DFT results

Crystal  Space group  System  Functional  Remark  Result  experiment
Pt5In  P-62m  -  OFR2  -  theoretical E_gap 0.00 eV  -
Mg2SeTe  P4/mmm  -  PET-MAD-S 1.6+D3(BJ) (machine-learned potential)  without LO-TO splitting  highest phonon wavenumber at q = 0 (without LO–TO splitting) 250 cm^-1  -
MgFeF6  R-3  +2.4% (0001) biaxial strain, out-of-plane dimension fixed  GGA-PBEsol  doubtful: two programs disagree under PBEsol  magnetic moment per atom 0.50 μ_B/atom  -
LiRhTe2  R-3m  -  r2SCAN meta-GGA  -  average volume per atom 23.1 Å³ per atom  -
YNiCdSi2  I-4m2  at the lattice parameters of YNiZnSi2  HSE06 hybrid DFT  -  theoretical E_gap 0.00 eV  -
BeHg2MgTe4  I-4  -  GGA-PBEsol  -  single-crystal elastic constant C13 36.65 GPa; single-crystal elastic constant C33 60.59 GPa; single-crystal elastic constant C44 22.65 GPa; VRH Poisson's ratio 0.327; polycrystalline longitudinal sound velocity 3.227 km/s; speed of sound (shear waves, polycrystal) 1.637 km/s  -
Al2Ga2SiO8  C2/m  -  r2SCAN+D3(BJ)-ATM  -  harmonic mean of the directional hole effective masses 3.509 m_e  -
KCuS  P-6m2  -  GGA-PBEsol  -  harmonic mean of the directional hole effective masses 0.398 m_e; Hill shear modulus 29.06 GPa; VRH-averaged elastic modulus E 72.60 GPa; single-crystal elastic constant C11 125.4 GPa; single-crystal elastic constant C12 46.86 GPa  -
titanium aluminum carbide 312 (Ti3AlC2)  P6_3/mmc  -  r2SCAN meta-GGA  -  mean density of states in a window of roughly ±0.4 eV centred on EF 0.300 states/eV per atom  -
LuTaSe4  P2/c  -2% uniaxial strain along [010]  HSE06 hybrid DFT  -  maximum distance from Lu to its first-shell neighbors 3.002 Å; average Poisson strain 0.641 %  -
famatinite-type Cu3AsSe4  -  +0.8% [001] uniaxial strain  GGA-PBEsol  -  min. optical phonon freq. at Γ (imag. as negative) 62.40 cm^-1  -
MnCo2Sn  Fm-3m  -3% uniaxial strain along [110]  r2SCAN+rVV10  -  average volume per atom 12.9 Å³ per atom  unstrained MnCo2Sn (Fm-3m): volume = 13.57 Å³/atom (diffraction)
MgCdZn2S4  Amm2  -  r2SCAN meta-GGA  -  CBM effective mass 0.20 m_e  -
Cu2AlBSe4  I-4  -1.5% [001] uniaxial strain  PET-MAD-S 1.6 (machine-learned potential)  -  average volume per atom 19.2 Å³ per atom  -
CaLi2In  Fm-3m  -  HSE06 hybrid DFT  -  mean density of states in a window of roughly ±0.2 eV centred on EF 0.537 states/eV per atom; average band velocity magnitude at EF 5.090 10⁵ m/s  -
rutile tin dioxide  -  under biaxial strain of +1.5% in the (100) plane  PET-OMat-S+D3(BJ) (machine-learned potential)  -  energy relative to the unstrained structure 3.975 meV per atom; mean biaxial stress (tension positive) 3.581 GPa  -